First-principles data

Crystal	Space group	Case	observed	Method	Result
Zn2Ge3O8	C2/m	(100) surface, 4.8 Å film	-	HSE06	computed lowest direct bandgap 4.653 eV
Ca6Sn2O	Fm-3m	-	-	sX-LDA	computed lowest direct bandgap 0.505 eV
CsKPdH2	I4mm	(110) surface, 12.0 Å film	-	HSEsol	computed lowest direct bandgap 2.075 eV
BiSc2SbO8(010)	Cmmm	3.5 Å film	-	HISS	computed lowest direct bandgap 3.146 eV
ZnK4Sb2(11-20)	R-3m	5.9 Å film	-	GGA-PBEsol	computed lowest direct bandgap 0.805 eV
K2HOBr(010)	P2_1/m	8.4 Å film	-	LDA	computed lowest direct bandgap 3.326 eV
NaK2SbO4	I-4	-	-	HISS+SOC	computed lowest direct bandgap 5.394 eV
ordered In0.5Ga0.5Se	Pmma	-	-	HSE12s	computed lowest direct bandgap 1.561 eV; reciprocal of the direction-averaged inverse hole effective mass 0.340 m_e
PbBrI(100)	Pnma	8.7 Å film	-	PBEsol+D3(BJ)	computed lowest direct bandgap 2.542 eV
HgP2(11-20)	P6_3/mmc	4.9 Å film	-	GGA-PBEsol	computed lowest direct bandgap 1.102 eV
IrLiCs2Br6(11-20)	P-3m1	14.9 Å film	-	GGA-PBEsol	computed lowest direct bandgap 1.447 eV
ScVO4	P2/c	(010) surface, 10.4 Å film	bulk ScVO4 (I41/amd): optical gap 3.49 eV (77 K, lowest band of the luminescence excitation spectrum)	HISS	computed lowest direct bandgap 4.535 eV
SnO(010)	P2_12_12_1	5.4 Å film	bulk SnO (P4/nmm): smallest direct gap 2.27 eV	HSE06	computed lowest direct bandgap 3.004 eV
ordered CdS0.4Se0.6	Imm2	-	-	HSE06	computed lowest direct bandgap 1.627 eV
Bi2BaO6(11-20)	P-31m	8.4 Å film	bulk Bi2BaO6 (P-31m): optical gap 2.6 eV (diffuse reflectance)	HSE06	computed lowest direct bandgap 2.668 eV
BeLiN(001)	P2_1/c	11.8 Å film	-	HISS	computed lowest direct bandgap 3.330 eV
Sn3Ge2Si(100)	I-4m2	6.5 Å film, hydrogen-capped	-	HSE06	computed lowest direct bandgap 1.837 eV
diamond cubic Si(311)	Fd-3m	6.6 Å film, hydrogen-capped	bulk Si (Fd-3m): smallest direct gap 3.4 eV (298 K, at Γ)	HSE06	computed lowest direct bandgap 2.614 eV; surface energy referenced to the bulk and molecular H2 0.338 J m-2
In4AlP4As	I-4m2	(100) surface, 8.3 Å film	-	HSE06	computed lowest direct bandgap 1.949 eV
CaCs2Cl2I2	I4/mmm	-	-	HSE06	computed lowest direct bandgap 5.371 eV; reciprocal of the direction-averaged inverse hole effective mass 1.307 m_e
LiLuTe2	P-3m1	(11-20) surface, 8.4 Å film	-	HSE06	computed lowest direct bandgap 2.505 eV
Rb3OI	P63/mmc	-	-	MS-PBEl	computed lowest direct bandgap 1.472 eV
CdTlBr3(001)	Pnma	15.2 Å film	-	HSE06	computed lowest direct bandgap 4.008 eV
ZnCaBaP2(100)	Cmc2_1	4.2 Å film	-	HSE12s+SOC	computed lowest direct bandgap 1.440 eV